hexagonal PtPb: calculated and measured properties

Formation energy. Measurements give -69.39 kJ/mol, or -0.3596 eV/atom (formation enthalpy, high-temperature direct synthesis calorimetry) and -69 kJ/mol, or -0.36 eV per atom (formation enthalpy, give or take 0.034, by direct synthesis calorimetry). Calculations give -0.27 eV/atom with the RPA on formation and cohesion (on r²SCAN's orbitals), -0.225 eV/atom with LDA, -0.263 eV/atom with SevenNet-l3i5 (machine-learned potential), -0.194 eV/atom with optB86b-vdW, -0.27 eV/atom with RPA, on the r²SCAN structure, -0.207 eV/atom with PBEsol, -0.306 eV/atom with r²SCAN, -0.221 eV/atom with PBE, -0.356 eV/atom with r²SCANh, -0.358 eV/atom with HSE06, -0.294 eV/atom with r²SCAN+D4, -0.236 eV/atom with LAK, -0.211 eV/atom with rVV10 and -0.228 eV/atom with optB88-vdW.

Lattice constant a. Experiment gives 4.25 Å (NiAs type (B8)) and 4.258 Å (anti-NiAs type, 298 K). Calculations give 4.257 Å with LDA, 4.284 Å with revPBE+D3, 4.277 Å with HSE06, 4.212 Å with HSE06+D3, 4.387 Å with PBE, 4.446 Å with BEEF-vdW, 4.313 Å with PBE+D3, 4.603 Å with vdW-DF2, 4.387 Å with optB88-vdW, 4.324 Å with r²SCAN, 4.423 Å with B3LYP, 4.307 Å with PBE0, 4.301 Å with PBEsol and 4.44 Å with rVV10.

Volume. Measurements give 21.49 Å³/atom (diffraction). Calculations give 21.99 Å³/atom with OFR2, 22.66 Å³/atom with rev-vdW-DF2, 23.12 Å³/atom with PBE, 22.07 Å³/atom with PBE0, 21.35 Å³/atom with LDA, 22.32 Å³/atom with r²SCAN, 21.89 Å³/atom with PBEsol, 24.03 Å³/atom with BEEF-vdW, 22.1 Å³/atom with r²SCAN+SOC, 20.92 Å³/atom with HSE06+D3, 22.56 Å³/atom with vdW-DF3-opt2, 22.04 Å³/atom with HSE06, 21.83 Å³/atom with revPBE+D3 and 21.66 Å³/atom with MS2.

Lattice constant c. Experiment gives 5.47 Å (powder X-ray diffraction), 5.467 Å (anti-NiAs type, 298 K) and 5.46 Å (NiAs type (B8)). Calculations give 5.485 Å with OFR2, 5.499 Å with HSE06, 5.44 Å with LDA, 5.508 Å with PBE+D3, 5.496 Å with r²SCAN+D3, 5.495 Å with PBE0, 5.526 Å with optB86b-vdW, 5.467 Å with AM05, 5.455 Å with SCAN, 5.583 Å with revPBE, 5.567 Å with optB88-vdW, 5.47 Å with PBEsol, 5.522 Å with r²SCAN and 5.554 Å with PBE.